Computed values

With GAM, we obtain for monoclinic AlCuSTe [Cc] an elastic Debye temperature of 290.5 K.

Calculations on a Se atom occupying a Cl lattice site in cubic magnesium indium chloride MgInCl3 [Pm-3m] (1 in 24) with r2SCAN+rVV10 (remark: doubtful: the cell's symmetry or starting geometry may have kept it from a lower structure) yield a substitution energy of 2.96 eV.

With r2SCAN+SOC, we obtain for V substituting for Si in orthorhombic MgSiN2 [Pna21] (1 in 8) a net spin moment of the cell of 1 μB, a largest spin moment on one atom of 0.953 μB and a largest orbital moment on one atom, in size of 0.014 μB.

With PBEsol, we obtain for orthorhombic Co-Ni-In compound Co3NiIn12 [Amm2] (remark: doubtful: the average over energy may be far from the value at the Fermi level itself, and can even change the other way) a density of states within about 0.4 eV of the Fermi level of 0.454 states/eV per atom.

Calculations on orthorhombic ordered Mg0.2Zn0.8S0.8Se0.2 (100) [Imm2] (7.7 Å film) with MACE-MPA-0 (machine-learned potential) yield a surface energy of 0.41 J/m².

Calculations on a Si atom occupying an O lattice site (next to 2 Mg and 2 Mo) in hexagonal magnesium molybdenum oxide Mg2Mo3O8 [P63mc] (1 in 16) with LDA (remark: doubtful: it includes the strain energy of another functional's geometry) yield a substitution energy of 4.83 eV.

Calculations on a neutral As-site vacancy (next to 3 Hf and 3 Sr) in hexagonal strontium hafnium arsenide SrHf3As4 [P63/mmc] (48-atom cell, from the pure elements) with r2SCAN+D3(BJ) yield a formation energy of 3.54 eV.

With vdW-DF3-opt1, we obtain for an As atom occupying a S lattice site (site 1 of 4) in trigonal ordered HfSSe0.75Te0.25 [P3m1] (1 in 12) (remark: doubtful: it includes the strain energy of another functional's geometry) a substitution energy of 2.43 eV.

Calculations on a neutral Ir-on-Al antisite (next to 6 Al and 8 Co) in tetragonal Ir-Co-Al compound IrCo2Al3 [P4/mmm] (24-atom cell) with HSE12 yield a density of states within about 0.4 eV of the Fermi level of 0.230 states/eV per atom, a spin polarisation near the Fermi level of -15.48 %, a net spin moment of the cell of 10.26 μB and a largest spin moment on one atom of 1.471 μB.

With r2SCAN, we obtain for a neutral Ni-on-Pt antisite in rhombohedral Ca-Pt-Ni compound Ca3Pt2Ni7 [R-3m] (36-atom cell) (remark: doubtful) a net spin moment of the cell of 8.698 μB.

With rVV10, we obtain for a sheet of Ta3Te2 [I4/mmm] (1 layer) a cleavage energy of 0.57 J/m².

Calculations on CsNa2H2F [Immm] with HSE06 yield a lattice constant a of 4.125 Å, a lattice constant b of 4.637 Å, a lattice constant c of 11.87 Å, a density of 2.923 g/cm³, a mean distance to the nearest neighbour of 2.408 Å and a shortest distance between two atoms of 2.233 Å.

Calculations on the (11-20) surface of CdInSbSe [R3m] (11.2 Å film) with PBEsol yield a surface energy of 0.34 J/m².

Calculations on Ti substituting for Sc (next to 12 Al, 3 La and 1 Sc) in LaSc3Al8 [Cm] (1 in 9) with PBEsol yield a substitution energy of 0.85 eV.

Calculations on a neutral Ag interstitial in gamma-In4Ag9 (52-atom cell, Ag-rich) with LDA (remark: doubtful: it includes the strain energy of another functional's geometry) yield a formation energy of 0.60 eV.

With PBEsol, we obtain for CoPd3 [P4/mmm] a density of states within about 0.2 eV of the Fermi level of 1.027 states/eV per atom, a mean Fermi velocity of 3.548 10⁵ m/s, a spin polarisation near the Fermi level of -53.69 % and a largest spin moment on one atom of 2.060 μB. Measurements on CoPd3 (alloy, Fm-3m) find an ordered moment of 2 μB (for Co, neutron diffuse scattering).

With r2SCAN, we obtain for a neutral Al vacancy (next to 8 Al and 4 Cu) in IrCuAl6 [P4/mmm] (32-atom cell, from the pure elements) a formation energy of 0.78 eV.

Calculations on orthorhombic W2SiC [Pmm2] with HSE06 yield a volume of 13.0 Å³ per atom.

With r2SCAN, we obtain for monoclinic potassium chromium sulfide KCr3S5 [C2/m] (remark: not the ground state) a largest spin moment on one atom of 2.930 μB.

Calculations on C substituting for N in MoN [Pm-3m] (1 in 12) with PBEsol+D3(BJ)-ATM yield a substitution energy of 2.61 eV.

With r2SCAN, we obtain for a P atom occupying a S lattice site in tetragonal ordered Mg0.25Cd0.5Hg0.25S [I-42m] (1 in 16) a lattice constant a of 5.784 Å, a lattice constant c of 11.88 Å, a mean distance from the doped site to its 4 nearest neighbours of 2.508 Å and a change in volume per atom of 0.131 %.

Calculations on S substituting for O in delafossite AgAlO2 [R-3m] (1 in 26) with MACE-MPA-0 (machine-learned potential) yield a substitution energy of 3.59 eV.

With HSE06, we obtain for cubic strontium titanium fluoride SrTiF6 [Fm-3m] a formation energy of -3.84 eV per atom.

Calculations on orthorhombic YB2C (100) [Pbam] (13.4 Å film) with MS-B86bl (remark: doubtful: it includes the strain energy of another functional's geometry) yield a surface energy of 2.40 J/m².

With LDA, we obtain for Ir7NiSn4 [C2/m] a density of states within about 0.4 eV of the Fermi level of 0.661 states/eV per atom.

Calculations on hexagonal titanium palladium silicide TiPdSi (10-10) [P-62m] (3.7 Å film) with HSE06 yield a computed band gap of 0.00 eV.

With LDA, we obtain for Pd4Se [P-421c] (remark: doubtful: it includes the strain energy of another functional's geometry) a formation energy of -0.08 eV per atom.

With r2SCAN+rVV10, we obtain for tetragonal In-Al compound InAl5 (110) [P4/mmm] (10.4 Å film) a density of states within about 0.2 eV of the Fermi level of 0.408 states/eV per atom.

With PBEsol, we obtain for the (010) surface of Tb2Mo3Si4 [P21/c] (13.7 Å film) a computed band gap of 0.00 eV. Measurements on bulk Tb2Mo3Si4 (P21/c) find a band gap of 0 eV (a metal, no gap).

With HSE06, we obtain for tetragonal Ru-Pd-Ga compound RuPdGa2 (110) [P4/mmm] (4.3 Å film) a work function of 4.81 eV.

Calculations on Al2Mo5 [R-3m] with r2SCAN yield a density of states within about 0.4 eV of the Fermi level of 0.765 states/eV per atom.

With r2SCAN, we obtain for the neutral H interstitial in triclinic calcium copper silicide CaCu11Si [P-1] (26-atom cell, from the pure elements) a formation energy of 0.00 eV.